Simulation summary

| compound | symmetry | experiment | method | remark | result |
|---|---|---|---|---|---|
| AgBSe2 | I-42d | - | r2SCAN | - | calculated smallest direct band-gap energy E_g,dir 2.14 eV |
| cesium vanadium fluoride (CsVF4) | P4/mmm | - | HSE06 | - | calculated smallest direct band-gap energy E_g,dir 3.63 eV; mass per unit volume 4.15 g/cm^3 |
| zinc manganese iron fluoride (ZnMn2FeF8) | Immm | - | PBE | - | calculated smallest direct band-gap energy E_g,dir 0.43 eV |
| delafossite PrCuO2 | - | - | HSE06 | 4f levels left out | calculated smallest direct band-gap energy E_g,dir 3.85 eV |
| monoclinic Cu2SiS3 | Cc | band gap = 2.56 eV (powder), density = 3.63 g/cm³ (low-temperature) | HSE06 | - | calculated smallest direct band-gap energy E_g,dir 2.52 eV; mass per unit volume 3.90 g/cm^3; decomposition energy (negative if stable) -33 meV per atom |
| lithium chromium sulfide (LiCrS2) | Fd-3m | - | r2SCAN | - | calculated smallest direct band-gap energy E_g,dir 1.74 eV |
| rutile-type magnesium fluoride | - | band gap = 12.4 eV (reflectance) | PBE | - | calculated smallest direct band-gap energy E_g,dir 6.83 eV |
| potassium cobalt oxide (K3CoO4) | I-42m | - | r2SCAN | - | calculated smallest direct band-gap energy E_g,dir 1.15 eV |
| sodium beryllium phosphide (NaBeP) | P2_13 | - | r²SCANh | - | calculated smallest direct band-gap energy E_g,dir 2.44 eV; mass per unit volume 2.01 g/cm^3; decomposition energy (negative if stable) 172 meV per atom |
| cubic K2LiAlF6 | Fm-3m | K2LiAlF6 (high-temperature form, P3m1): density = 2.996 g/cm³ (single crystal, directly measured density) | r²SCAN0 | - | calculated smallest direct band-gap energy E_g,dir 11.76 eV; mass per unit volume 3.20 g/cm^3; decomposition energy (negative if stable) -33 meV per atom |
| AgAuBr4 | C2/c | - | HSE06 | - | calculated smallest direct band-gap energy E_g,dir 1.12 eV |
| LiBi2GaO4F2 | P2/c | - | HSE06 | - | calculated smallest direct band-gap energy E_g,dir 4.47 eV; mass per unit volume 7.39 g/cm^3 |